Computed values

Formula, Symmetry, Case, Method, Result, lab value
TaC, P63mc, started as P63mc (form 2), PBEsol, density 11.69 g/cm³; average distance from each atom to its closest neighbor 2.063 Å; lattice parameter a 3.396 Å; lattice parameter c 10.98 Å; minimum pair distance r_min around Ta sites 2.054 Å, TaC (Fm-3m): density 14.3 g/cm³ (298 K)
simple cubic Ge, Pm-3m, -, r2SCAN, "density 6.277 g/cm³; average distance from each atom to its closest neighbor 2.678 Å; lattice parameter a 2.678 Å; ⟨dNN⟩ (Ge site, 6-fold coordination) 2.678 Å", "Ge (cubic, Fd-3m): density 5.323 g/cm³ (298 K)"
In, Fm-3m, -, LDA, "density 7.830 g/cm³; average distance from each atom to its closest neighbor 3.253 Å; lattice parameter a 4.601 Å; ⟨dNN⟩ (In site, 12-fold coordination) 3.253 Å", "In (tetragonal, I4/mmm): density 7.29 g/cm³ (calculated from X-ray cell)"
NbRu, R-3m, -, PBEsol, "density 10.43 g/cm³; average distance from each atom to its closest neighbor 2.751 Å; lattice parameter a 2.840 Å; lattice parameter c 13.26 Å; ⟨dNN⟩ (Nb site, 12-fold coordination) 2.796 Å", -
In2AlB3N6, P-6, -, PBE+D3(BJ), "density 4.066 g/cm³; average distance from each atom to its closest neighbor 1.599 Å; lattice parameter a 5.099 Å; lattice parameter c 6.766 Å; ⟨dNN⟩ (In site, 3-fold coordination) 2.060 Å", -
L12 Ag3Au, Pm-3m, -, PBEsol, "density 12.96 g/cm³; average distance from each atom to its closest neighbor 2.868 Å; lattice parameter a 4.056 Å; ⟨dNN⟩ (Ag site, 12-fold coordination) 2.868 Å", -
MgPb, R-3m, -, PBE, "density 7.174 g/cm³; average distance from each atom to its closest neighbor 3.192 Å; lattice parameter a 3.559 Å; lattice parameter c 14.66 Å; ⟨dNN⟩ (Mg site, 12-fold coordination) 3.375 Å", -
SrMgCl4, P4/mmm, -, PBE, "density 2.779 g/cm³; average distance from each atom to its closest neighbor 2.862 Å; lattice parameter a 4.719 Å; lattice parameter c 6.808 Å; ⟨dNN⟩ (Cl site, 9-fold coordination) 3.127 Å", -
TaVO5, Pmn21, -, PBEsol, "density 5.735 g/cm³; average distance from each atom to its closest neighbor 1.793 Å; lattice parameter a 3.736 Å; lattice parameter b 3.896 Å; lattice parameter c 12.41 Å; ⟨dNN⟩ (V site, 6-fold coordination) 1.931 Å", -
Sc2GaN3, P-3m1, -, PBEsol, "density 5.288 g/cm³; average distance from each atom to its closest neighbor 2.184 Å; lattice parameter a 3.124 Å; lattice parameter c 14.99 Å; ⟨dNN⟩ (Ga site, 6-fold coordination) 2.156 Å", -
Rb2Co3S4, Fmmm, -, r2SCAN, "density 3.987 g/cm³; average distance from each atom to its closest neighbor 2.455 Å; lattice parameter a 5.737 Å; lattice parameter b 9.784 Å; lattice parameter c 14.13 Å; ⟨dNN⟩ (Co site, 4-fold coordination) 2.200 Å", -
BaSrHfTiO6, F-43m, -2.25% biaxial strain in the (001) plane, PBEsol, density 7.189 g/cm³; average distance from each atom to its closest neighbor 2.116 Å; d_min(Sr–first shell) 2.783 Å; longest Sr bond length in the first coordination shell 2.835 Å; (001) out-of-plane strain 1.368 %, -
Ga7SbAs8, Pm, -, r2SCAN, density 5.232 g/cm³; average distance from each atom to its closest neighbor 2.466 Å; lattice parameter a 6.646 Å; lattice parameter b 8.117 Å; lattice parameter c 7.116 Å; angle β between the conventional lattice vectors a and c 90.60 degrees, -
MgZnO2, Imma, -, r2SCAN, density 5.307 g/cm³; average distance from each atom to its closest neighbor 2.108 Å; lattice parameter a 5.998 Å; lattice parameter b 8.480 Å; lattice parameter c 5.988 Å, -
Ag2S, Pn-3m, -, PBEsol, "density 5.426 g/cm³; average distance from each atom to its closest neighbor 2.309 Å; lattice parameter a 5.333 Å; ⟨dNN⟩ (S site, 4-fold coordination) 2.309 Å", "Ag2S (acanthite, P21/c): density 7.24 g/cm³ (X-ray density)"
NaBiF6, R-3, -, PBEsol, "density 4.360 g/cm³; average distance from each atom to its closest neighbor 2.054 Å; lattice parameter a 5.452 Å; lattice parameter c 15.36 Å; ⟨dNN⟩ (Bi site, 6-fold coordination) 2.018 Å", "a = 5.468, c = 15.16 Å (powder XRD)"
rock-salt ZnO, Fm-3m, -1% uniaxial strain along [110], PBEsol, density 6.947 g/cm³; average distance from each atom to its closest neighbor 2.128 Å; d_min(O–first shell) 2.128 Å; longest O bond length in the first coordination shell 2.148 Å; ⟨ε⊥⟩ 0.333 %, "unstrained ZnO (rock salt, Fm-3m): density 6.91 g/cm³"
Cu6CTe, P-6m2, -, PBE, density 7.415 g/cm³; average distance from each atom to its closest neighbor 2.209 Å; lattice parameter a 4.190 Å; lattice parameter c 7.671 Å; mean distance between the Cu site and its first-shell neighbors 2.554 Å, -
cubic PbHfO3, Pm-3m, -, r2SCAN, density 10.31 g/cm³; average distance from each atom to its closest neighbor 2.230 Å; lattice parameter a 4.119 Å; minimum pair distance r_min around Pb sites 2.912 Å, -
BaPbTi2O6, P4/mmm, -, PBEsol, "density 7.242 g/cm³; average distance from each atom to its closest neighbor 2.130 Å; lattice parameter a 3.949 Å; lattice parameter c 7.886 Å; ⟨dNN⟩ (Ti site, 6-fold coordination) 1.973 Å", -
TaVSe5, Pmc21, -, PBEsol, density 6.234 g/cm³; average distance from each atom to its closest neighbor 2.395 Å; lattice parameter a 4.576 Å; lattice parameter b 9.259 Å; lattice parameter c 7.881 Å; mean distance between the Se site and its first-shell neighbors 2.500 Å, -
Co2NiSi6, Cmcm, -, PBE, density 4.893 g/cm³; average distance from each atom to its closest neighbor 2.322 Å; lattice parameter a 5.383 Å; lattice parameter b 16.17 Å; lattice parameter c 5.383 Å, -
Li2Cl3, R-3c, -, LDA, "density 2.305 g/cm³; average distance from each atom to its closest neighbor 2.371 Å; lattice parameter a 6.296 Å; lattice parameter c 15.14 Å; ⟨dNN⟩ (Li site, 6-fold coordination) 2.445 Å", -
LaYN2, P-1, -, PBE, density 6.345 g/cm³; average distance from each atom to its closest neighbor 2.487 Å; lattice parameter a 6.253 Å; lattice parameter b 7.227 Å; lattice parameter c 7.249 Å, -